Calculated properties

Q: What does WC give for rhombohedral ordered In0.5Al0.5N in R3m, no. 160 (at 1.5 GPa)?
A: The volume is 13 Å³/atom.

Q: What does PBEsol+D3 give for tetragonal CuInSe2 in P-4m2, no. 115 (-2% biaxial strain in the (001) plane)?
A: The volume is 24 Å³/atom.
In experiments on unstrained CuInSe2 (I-42d), the volume is 24.26 Å³/atom (diffraction).

Task: estimate the PBEsol result for orthorhombic Ti2Ta2Si3Ge in Pmm2, no. 25 (+2.4% biaxial strain in the (001) plane).
Answer: volume 16 Å³/atom

Task: estimate the PET-OMat-S (machine-learned potential) result for ilmenite-type SnMnO3.
Answer: volume 13 Å³/atom
Experimentally, it has a volume of 12.02 Å³/atom (diffraction).

Task: estimate the PET-OMat-S+D3(BJ) (machine-learned potential) result for orthorhombic NaNbO3 in Pna21, no. 33 (+3% biaxial strain in the (001) plane).
Answer: volume 13 Å³/atom
In the lab, unstrained NaNbO3 (Pbcm) shows a volume of 11.92 Å³/atom (diffraction).

Task: estimate the GFN1-xTB (tight binding) result for orthorhombic In6P5As in C222, no. 21 (+1.2% biaxial strain in the (001) plane).
Answer: volume 27 Å³/atom

Task: estimate the PBE+U result for orthorhombic GdYNi10 in Pmmm, no. 47.
Answer: volume 14 Å³/atom

Task: estimate the MACE-MPA-0 (machine-learned potential) result for monoclinic PtPd2Ni3Si3 in Pm, no. 6 (-2% biaxial strain in the (001) plane).
Answer: volume 13 Å³/atom

Q: What does r2SCAN+rVV10 give for hexagonal WMoS2Te2 in P-6m2, no. 187 (+0.8% biaxial strain in the (0001) plane)?
A: The volume is 22 Å³/atom.

Q: What does PET-OMat-S (machine-learned potential) give for trigonal SnSi5C6 in P3m1, no. 156 (+0.75% biaxial strain in the (0001) plane)?
A: The volume is 12 Å³/atom.

Task: estimate the MACE-MPA-0 (machine-learned potential) result for orthorhombic In4TeSeS2 in Fmm2, no. 42.
Answer: volume 30 Å³/atom

Q: What does PBE give for orthorhombic TiTa2NbO8 in Cmmm, no. 65 (at 4 GPa)?
A: The volume is 12 Å³/atom.

Task: estimate the PET-MAD-S 1.6 (machine-learned potential) result for monoclinic ordered Ge0.5Si0.5O2 in C2, no. 5 (-0.75% uniaxial strain along [100]).
Answer: volume 15 Å³/atom

Task: estimate the PBE result for GeSi7C8 in R3m.
Answer: volume 11 Å³/atom

Q: What does SCAN give for Hf2Zr3NbN6 in P3m1?
A: The volume is 12 Å³/atom.

Q: What does RPBE give for trigonal NiAg2In in P3m1, no. 156?
A: The volume is 18 Å³/atom.

Q: What does PBE+D3(BJ) give for W2Ti2S3Se5 in P3m1?
A: The volume is 19 Å³/atom.

Q: What does LAK give for beta-LiAlH4 (+1% uniaxial strain along [001])?
A: The volume is 9 Å³/atom.
Experimentally, unstrained LiAlH4 (P21/c) has a volume of 11.47 Å³/atom (diffraction).

Q: What does LDA give for tetragonal V8CN in P4/mmm, no. 123 (at 6 GPa)?
A: The volume is 11 Å³/atom.

Task: estimate the PBEsol result for tetragonal BaTiO3 in P4mm (+0.75% biaxial strain in the (001) plane).
Answer: volume 13 Å³/atom
In the lab, unstrained BaTiO3 (P4mm) shows a volume of 12.85 Å³/atom (diffraction).

Q: What does PET-OMAD-S (machine-learned potential) give for monoclinic ordered In0.875Al0.125N in Pm, no. 6?
A: The volume is 15 Å³/atom.

Q: What does r²SCAN give for zinc-blende TaC?
A: The volume is 14 Å³/atom.
When TaC (Fm-3m) is measured, the volume is 11.04 Å³/atom (diffraction).

Q: What does PBEsol give for trigonal ordered In0.5Al0.5P in P3m1, no. 156?
A: The volume is 23 Å³/atom.

Q: What does PBE give for monoclinic SnSi3CGe3 in Cm, no. 8?
A: The volume is 20 Å³/atom.

Task: estimate the PET-MAD-S 1.6 (machine-learned potential) result for tetragonal Cs2SnBrI5 in I4mm, no. 107 (+2.4% biaxial strain in the (001) plane).
Answer: volume 45 Å³/atom

Q: What does r²SCAN give for orthorhombic Ba2ScNbO6 in Pmm2, no. 25 (+2.4% biaxial strain in the (010) plane)?
A: The volume is 15 Å³/atom.

Q: What does revPBE+D3(BJ) give for orthorhombic SnGeSi2O8 in Pmmm, no. 47 (+1.5% uniaxial strain along [010])?
A: The volume is 9 Å³/atom.

Task: estimate the r²SCAN result for orthorhombic Hf2ZrTiO8 in C222, no. 21.
Answer: volume 13 Å³/atom

Q: What does CHGNet 0.3.0 (machine-learned potential) give for tetragonal Ba2TaZrO6 in P4/mmm, no. 123 (at 5 GPa)?
A: The volume is 14 Å³/atom.

Q: What does PBEsol give for MnNiF4 in Cmmm (+1.5% biaxial strain in the (100) plane)?
A: The volume is 12 Å³/atom.

Task: estimate the LDA result for tetragonal MgTiO3 in P4mm, no. 99.
Answer: volume 12 Å³/atom
In experiments on MgTiO3 (R-3), the volume is 10.25 Å³/atom (diffraction).

Task: estimate the PBEsol result for palmierite-type Sr3P2O8 (-1% uniaxial strain along [11-20]).
Answer: volume 13 Å³/atom
In experiments on unstrained Sr3P2O8 (R-3m), the volume is 12.69 Å³/atom (diffraction).